formula, space group, case, experimental value, theory, remark, result
Fe, "I4/mmm, No. 139", "neutral vacancy, 32-atom cell, from the pure elements", "Fe (α, Im-3m): vacancy formation energy = 1.61 eV", DFT (PBE), -, energy of formation 2.05 eV
Ti2Mo3, C2/m, -, -, DFT (PBE), -, calculated energy band gap 0.00 eV
Ru2FePb, "Fm-3m, No. 225", -, -, DFT (PBEsol), -, a-axis length 6.243 Å; ρ 12.70 g/cc; mean nearest-neighbour distance 2.703 Å; shortest interatomic distance d_min 2.703 Å
InGaSb2, "Cm, No. 8", "(010) surface plane, 11.4 Å film", -, DFT (LDA), doubtful: it includes the strain energy of another functional's geometry, surface energy per unit area 0.52 J m⁻²
2H-GaAs, -, "(11-20) surface plane, 12.0 Å film", "GaAs (zincblende, F-43m): electron affinity = 4.1 eV (300 K)", HSE06@PBE, -, conduction band minimum below the vacuum level 3.63 eV
NaO, "P-62m, No. 189", -, volume = 12.40 Å³/atom (diffraction), DFT (PBEsol), -, V/N 12.3 Å3/atom
Ba2GeSi, "Amm2, No. 38", "neutral vacancy on the Ba sublattice (next to 8 Ba, 4 Ge and 3 Si), 28-atom cell", -, DFT (PBEsol), -, electronic density of states near the Fermi level (within about 0.4 eV) 0.439 states/eV per atom
VSnS4, P2/m, "sheet, 2 layers", -, PBE+D3(BJ), "doubtful: the cells may differ in a second way, such as a distortion that only some of them made, so their differences needn't come from the stated change", energy of cleavage 0.43 J m⁻²
full-Heusler Co2MnSi, -, "(110) surface plane, 7.9 Å film", -, DFT (PBEsol), -, mean nearest-neighbour distance 2.350 Å; film thickness (nucleus to nucleus) 6.117 Å; shortest interatomic distance d_min 2.290 Å
Cd6Te5Se, "Cm, No. 8", -, -, Stillinger-Weber (force field), -, VRH shear modulus G 21.29 GPa; polycrystalline Young's modulus (Hill) 55.04 GPa; max. Γ phonon freq. (computed cell) 229.6 1/cm
In2O3, -, "(0001)-oriented slab, about 10 Å thick, with Y for the outermost In", -, DFT (PBE), -, mean nearest-neighbour distance 2.120 Å; thickness t measured between outermost atomic centres 8.436 Å; nearest-neighbor distance between a substituted site and the rest of the film 2.066 Å
Si2N2O, Cmc21, "F substituting for O, 1 in 6", -, PBE+D3(BJ), doubtful: it includes the strain energy of another functional's geometry, ΔE_sub 3.78 eV
Al4PAsSb2, "Cm, No. 8", -, -, hybrid DFT (HSE06), -, calculated energy band gap 1.15 eV
GaSc3B2N6, "Cm, No. 8", -, -, vdW-DF-cx, -, reciprocal of the direction-averaged inverse hole effective mass 1.027 m₀
Cd2Br3Cl, "Fmm2, No. 42", -, -, SevenNet-l3i5+D3(BJ) (machine-learned potential), -, ΔHf -1.03 eV/atom
LaY, P-6m2, "(11-20) surface, 8.9 Å film", -, DFT (LDA), -, mean nearest-neighbour distance 3.427 Å; film thickness (nucleus to nucleus) 7.100 Å; shortest interatomic distance d_min 3.391 Å